First-principles data

[DFT (LDA)] Ga3Hf2 [Cmcm, No. 63]: DOS near E_F (about ±0.2 eV) = 0.410 states/eV per atom
[DFT-r2SCAN] silver metasilicate (Ag2SiO3) [P212121, No. 19]: average volume per atom = 13 Å^3/atom; vs measured: volume 13.35 Å³/atom (diffraction)
[LAK] SnFe4C2Se [P-6m2, No. 187]: magnetic moment per atom = 1.0 Bohr magnetons per atom
[DFT-PBEsol] PuGe2 [C2/c, No. 15], +0.75% strain applied along the [001] axis (remark: doubtful: the cells may differ in a second way, such as a distortion that only some of them made, so their differences needn't come from the stated change): DOS near E_F (about ±0.4 eV) = 2.098 states/eV per atom, energy difference ΔE with respect to the unstrained lattice = -0.349 meV per atom, uniaxial tensile stress (negative in compression) = 0.254 GPa